Simulation summary

| Crystal | Symmetry | System | Method | Remark | Result | observed |
|---|---|---|---|---|---|---|
| Ba5Pt2In | Fmmm | Ge substituting for In, 1 in 4 | r2SCAN meta-GGA | - | lattice parameter along the a axis 12.12 Å; b 12.14 Å; lattice parameter c 16.09 Å; mean dopant-site bond length (CN = 10) 3.695 Å; volumetric strain based on volume per atom -1.570 % | - |
| MoNi2 | Cmcm | (001) surface, 4.2 Å film | MS1 | - | vacuum work function 4.79 eV | - |
| BaYNO | Pca21 | (010) surface, 8.4 Å film | HSE06 hybrid DFT | - | E$_{vac}$ − E$_{CBM}$ 0.81 eV | - |
| SrO$_2$ (strontium peroxide) | Cmcm | (100) face, film 5.2 angstroms in thickness | GGA-PBEsol | - | E$_{vac}$ − E$_{CBM}$ 1.47 eV | - |
| YPdSn | P31m | point defect Pt$_\text{Pd}$ (next to 6 Sn and 3 Y), substitution level 1/9 | BLYP | doubtful: it includes the strain energy of another functional's geometry | ΔE$_{sub}$ -0.44 eV | - |
| CsSrN$_9$ | C2/c | - | HISS | - | computed width of the largest electronic gap close to E$_F$ 5.767 eV; computed HOMO-LUMO energy gap ΔE$_{HL}$ 5.767 eV | - |
| stannite copper cadmium germanium selenide | - | - | revM06 | - | computed width of the largest electronic gap close to E$_F$ 2.699 eV; computed HOMO-LUMO energy gap ΔE$_{HL}$ 2.699 eV | band gap 1.2 eV (tetragonal stannite, single crystal, 300 K, optical absorption) |
| hexagonal perovskite barium nickelate | - | point defect Br$_\text{O}$, 2.78% Br-doped | GW (G0W0@r2SCAN) | doubtful | computed width of the largest electronic gap close to E$_F$ 1.195 eV | - |